Computed values

PtAgF6 [R-3], at 4 GPa / PET-OMat-S (machine-learned potential) / V/N: 13 Å³ per atom
Ta₂SnO₆ [C2/c], at 5 GPa / HSE06 / V/N: 12 Å³ per atom [experiment: Ta2SnO6 (Cc) at ambient pressure: volume 12.85 Å³/atom (diffraction)]
TiPdZn₆ [C2/m] / r2SCAN / V/N: 14 Å³ per atom
Sc4RhCo2Hg [R-3m], +2.4% biaxial strain in the (0001) plane / MACE-MPA-0 (machine-learned potential) / V/N: 18 Å³ per atom